First-principles data

When unstrained Cr2AgTe4 (Fd-3m) is measured, the volume is 26.25 Å³/atom (diffraction). PET-OMat-S (machine-learned potential) gives Cr2AgTe4 in Fd-3m (-0.5% biaxial strain in the (001) plane) a volume of 27.1 Å³ per atom. PET-OMat-S (machine-learned potential) predicts that tetragonal Bi₂RuAlO₆ in P4/mmm (P = 8 GPa) has a volume of 11.3 Å³ per atom. PBEsol predicts that rhombohedral ScTlSe₂ in R-3m has a volume of 25.0 Å³ per atom. SevenNet-0 (machine-learned potential) predicts that hexagonal CoNb₃S₆ in P6₃22 ((0001)-plane biaxial strain: +3%) has a volume of 17.8 Å³ per atom.